DFT results

According to DFT-PBEsol, an orthorhombic Fe4Co4PtNi(010) slab in Amm2 (7.2 Å slab) has a mean nearest-neighbor separation of 2.435 Å, a slab thickness between the outermost nuclei of 5.565 Å and a minimum atomic pair distance r_min of 2.389 Å.
At the DFT (r2SCAN) level, a Te dopant on a Cl site (site 1 of 2) in triclinic CuGaCl2I2 in P1 (sublattice concentration 1/12) shows a total spin moment ms of the cell of 1 μ_B and a largest local spin magnetic moment μ_spin of 0.312 μ_B.
At the DFT (r2SCAN) level, a Ga dopant on a N site in cubic CuBC4N4 in P-43m (sublattice concentration 1/16) shows a total spin moment ms of the cell of 2 μ_B and a largest local spin magnetic moment μ_spin of 0.801 μ_B.
At the AM05 level, a Nb dopant on a Sc site in tetragonal ScRhIn5 in P4/mmm (sublattice concentration 1/4) (remark: doubtful: it includes the strain energy of another functional's geometry) shows a substitutional energy of 2.13 eV.
According to DFT-PBEsol, Ta substituting for Zr (next to 12 Mn and 4 Zr) in Zr3Mn8Al in P3m1 (1 in 9) has a D(E) averaged from about 0.4 eV below to about 0.4 eV above EF of 1.216 states/eV per atom, a near-EF spin polarization of 2.24 %, a total spin moment ms of the cell of 1.689 μ_B and a largest local spin magnetic moment μ_spin of 0.496 μ_B.
At the AM05 level, neutral antisite P on the Hg sublattice in monoclinic AgHgPS4 in Pc (simulation box of 28 atoms) shows a total spin moment ms of the cell of 0.999 μ_B and a largest local spin magnetic moment μ_spin of 0.210 μ_B.
At the DFT-PBEsol level, a monoclinic Sc2In2GaN5(110) slab in C2/m (12.1 Å slab) shows an ionization potential (IP) of 4.27 eV.
According to mBEEF, neutral antisite Ni on the Nb sublattice in tetragonal NbNi2 in I4/mmm (supercell of 27 atoms, under nickel-rich conditions) (remark: doubtful: it includes the strain energy of another functional's geometry) has an E_form of 0.67 eV.
At the hybrid DFT (HSE06) level, hexagonal In2O3 in P6_3/mmc shows a volume per atom of 13.3 Å3/atom. As measured, In2O3 (R-3c) has a volume of 12.61 Å³/atom (diffraction).
At the DFT (r2SCAN) level, cubic Sc4IrRh3Pt4Zn4 in P-43m shows a D(E) averaged from about 0.4 eV below to about 0.4 eV above EF of 0.397 states/eV per atom and an excess enthalpy over a mechanical mixture of F-43m ScRhPtZn and F-43m ScIrPtZn of -0.079 meV per atom.
At the r2SCAN+rVV10 level, a neutral O interstitial in tetragonal HfZrAu2 in P4mm (simulation box of 32 atoms) shows a D(E) averaged from about 0.4 eV below to about 0.4 eV above EF of 0.454 states/eV per atom.
At the rSCAN level, a Sb dopant on a vanadium site in cubic VWMoMn in F-43m (sublattice concentration 1/8) (remark: doubtful: it includes the strain energy of another functional's geometry) shows a substitutional energy of -0.10 eV.
At the DFT-PBEsol level, a slab cut parallel to the (001) plane of Hf2O (~8 Å thick, outermost Hf replaced by Ti) shows a work function of 3.45 eV.
According to BEEF-vdW, monoclinic Y3Ga2Ge2 in C2/m has a volume per atom of 22.4 Å3/atom.
According to DFT (r2SCAN), a D022-TiNi3(100) slab (3.5 Å slab) has a work function of 4.24 eV.
According to hybrid DFT (HSE06), a neutral Mo vacancy (site 1 of 2) in trigonal ZrWMo2S8 in P3m1 (simulation box of 36 atoms) (remark: doubtful: the cells may differ in a second way, such as a distortion that only some of them made, so their differences needn't come from the stated change) has a D(E) averaged from about 0.4 eV below to about 0.4 eV above EF of 0.093 states/eV per atom.